According to r2SCAN meta-GGA, A15 V3Ge [Pm-3n] has a ΔEf of -0.4 eV per atom. Experiment gives it a formation enthalpy of -141.2 kJ/mol (cubic, 298 K).
At the r2SCAN meta-GGA level, EuGe2-type SrGe2 shows a ΔEf of -0.6 eV per atom.
At the r2SCAN meta-GGA level, L10 PdZn [P4/mmm] shows a ΔEf of -0.6 eV per atom.
According to r2SCAN meta-GGA, Mg3SnO [Pm-3m] has a ΔEf of -1.1 eV per atom.
At the r2SCAN meta-GGA level, K2NiF4-type Sr2FeO4 shows a ΔEf of -2.5 eV per atom.
According to r2SCAN meta-GGA, Ti6AlGe [P-6m2] has a ΔEf of -0.4 eV per atom.
According to r2SCAN+D4, GaS2 [P-1] has a ΔEf of -0.6 eV per atom.
At the r2SCAN meta-GGA level, Th4B2C5 [C2/m] shows a ΔEf of -0.5 eV per atom.
According to rev-vdW-DF2, Bi2OTe2 [P4/nmm] has a ΔEf of -0.5 eV per atom.
According to r2SCAN+rVV10, Ca3Te2S [C2/c] has a ΔEf of -2.1 eV per atom.
According to HSE06 hybrid DFT, CsPt2S3 [R-3m] has a ΔEf of -0.8 eV per atom.
According to r2SCAN meta-GGA, InSbO4 [P2/c] has a ΔEf of -1.7 eV per atom.
According to r2SCAN meta-GGA, Heusler Co2TiGa has a ΔEf of -0.5 eV per atom. When it is measured, the formation enthalpy is -216.8 kJ/mol (powder, 298 K, high-temperature direct synthesis calorimetry).
According to HSE06 hybrid DFT, NaNb3O6 [Immm] has a ΔEf of -2.6 eV per atom.
According to r2SCAN+rVV10, AgHg2SbF6 [P-31m] has a ΔEf of -1.8 eV per atom.
At the r2SCAN meta-GGA level, Ta5N6 [P63/mcm] shows a ΔEf of -1.3 eV per atom.
According to r2SCANh, Ba3ZnNb2O9 [P-3m1] has a ΔEf of -3.0 eV per atom.
According to r2SCAN+U, AlCrW2O8 [Cm] has a ΔEf of -2.5 eV per atom.
At the r2SCAN meta-GGA level, ScSe [P63/mmc] shows a ΔEf of -1.8 eV per atom.
According to rev-vdW-DF2, Ca4Se3 [R-3m] has a ΔEf of -1.8 eV per atom.
At the r2SCAN+rVV10 level, hexagonal FeGe shows a ΔEf of 0.0 eV per atom.
At the optB86b-vdW level, PtTe [R-3m] shows a ΔEf of -0.3 eV per atom.
According to r2SCAN meta-GGA, MoOF3 [P21/c] has a ΔEf of -2.5 eV per atom.
At the r2SCAN meta-GGA level, La2InTe [Cmcm] shows a ΔEf of -1.3 eV per atom.